Computed values

intermetallic LaZrIr (P4/nmm, #129) by r²SCAN -> volume 25 Å3/atom
titanium phosphide (Ti<sub>2</sub>P) (P-62m, #189) by r²SCAN -> volume 15 Å3/atom
niobium telluride (Nb<sub>2</sub>Te) (C2/m, #12) by r²SCAN -> volume 21 Å3/atom
intermetallic SrIr<sub>2</sub>Al<sub>9</sub> (I4<sub>1</sub>/amd, #141) by r²SCAN -> volume 17 Å3/atom
Y4ZrN5 (I4/m) by r²SCAN+rVV10 -> volume 14 Å3/atom
LuAP (LuAlO<sub>3</sub>) (P6<sub>3</sub>cm, #185) by r²SCAN -> volume 11 Å3/atom
Ag<sub>2</sub>SnTeS<sub>2</sub> (Cmc2<sub>1</sub>, #36) by r²SCAN+rVV10 -> volume 27 Å3/atom
niobium osmium boride (Nb<sub>15</sub>OsB<sub>16</sub>) (Cmm2, #35) by r²SCAN -> volume 11 Å3/atom
cadmium manganese aluminum selenide (CdMnAl<sub>4</sub>Se<sub>8</sub>) (P-4, #81) by r²SCAN -> volume 26 Å3/atom
ScSbTe3 (Pnma) by r²SCAN+rVV10 -> volume 33 Å3/atom
Pt15GaSi24 (P3m1) by r²SCAN -> volume 16 Å3/atom
calcium tantalum oxide (Ca<sub>4</sub>Ta<sub>2</sub>O<sub>9</sub>) (P-3c1, #165) by HSE -> volume 13 Å3/atom
wurtzite-derived beryllium silicon nitride, NM calculation by r²SCAN -> volume 8 Å3/atom; vs measured: BeSiN2 (Pna21): volume = 8.36 Å³/atom (diffraction)
intermetallic ZrNiAu (Pnma, #62) by r²SCAN -> volume 17 Å3/atom
lithium gold germanide (Li<sub>2</sub>AuGe) (F-43m, #216) by r²SCAN+rVV10 -> volume 15 Å3/atom; vs measured: volume = 14.68 Å³/atom (diffraction)
Sr<sub>3</sub>Zr<sub>4</sub>Sn(AsO<sub>4</sub>)<sub>8</sub> (Cm, #8) by r²SCANh -> volume 15 Å3/atom
Cu<sub>2</sub>GeTeS<sub>2</sub> (Imm2, #44) by HSE -> volume 21 Å3/atom
intermetallic Y<sub>2</sub>Ag<sub>2</sub>InSn (P3m1, #156) by r²SCAN+rVV10 -> volume 24 Å3/atom
lithium palladium chromium oxide (Li<sub>4</sub>PdCrO<sub>6</sub>) (C2, #5) by r²SCAN+rVV10 -> volume 9 Å3/atom
tricadmium silicate (Cd<sub>3</sub>SiO<sub>5</sub>) (P4/nmm, #129) by HSE -> volume 13 Å3/atom
BaPt2SnSb (P21/m) by r²SCAN -> volume 24 Å3/atom
Zr<sub>3</sub>InC<sub>2</sub> MAX phase by r²SCAN -> volume 17 Å3/atom
sodium indium antimonide (NaInSb) (C2/m, #12) by r²SCAN -> volume 32 Å3/atom
Ga<sub>8</sub>Al<sub>8</sub>As<sub>8</sub>P<sub>7</sub>N (P1, #1) by r²SCANh -> volume 21 Å3/atom
zinc manganese oxide (Zn<sub>3</sub>Mn<sub>9</sub>O<sub>16</sub>) (P-4m2, #115) by r²SCAN+U -> volume 11 Å3/atom
intermetallic MoCo<sub>2</sub> (Cmcm, #63) by r²SCAN -> volume 12 Å3/atom
intermetallic Li<sub>3</sub>MgPt<sub>2</sub> (Pmm2, #25) by r²SCAN+rVV10 -> volume 14 Å3/atom
titanium niobium carbide (TiNb<sub>5</sub>C<sub>4</sub>) (C2/m, #12) by r²SCAN -> volume 13 Å3/atom
BeIn<sub>2</sub>SiN<sub>4</sub> (I-42m, #121) by r²SCAN -> volume 12 Å3/atom
Tl2PbCr2O8 (R-3m) by r²SCAN+rVV10 -> volume 15 Å3/atom
keatite (SiO2) (P43212) by r²SCAN -> volume 14 Å3/atom; vs measured: volume = 13.22 Å³/atom (293 K, diffraction)
lithium gadolinium zinc germanide (LiGdZn<sub>2</sub>Ge<sub>2</sub>) (P-3m1, #164) by r²SCAN -> volume 18 Å3/atom